Simulation summary

1. cubic Cs₂MgGeCl₆ (Fm3̄m): r2SCAN+rVV10 cell volume per atom 27.3 Å³/atom
2. Bi2HgS4 (Fd-3m): HSE computed min. direct gap 1.33 eV; vs lab value: Bi2HgS4 (C2/m): band gap = 1.41 eV (powder, diffuse reflectance)
3. monoclinic TaOI₂ (C2/m): HSE computed bandgap 1.68 eV
4. cubic Ti₃Te (Pm3̄m): GGA-PBEsol cell volume per atom 17.0 Å³/atom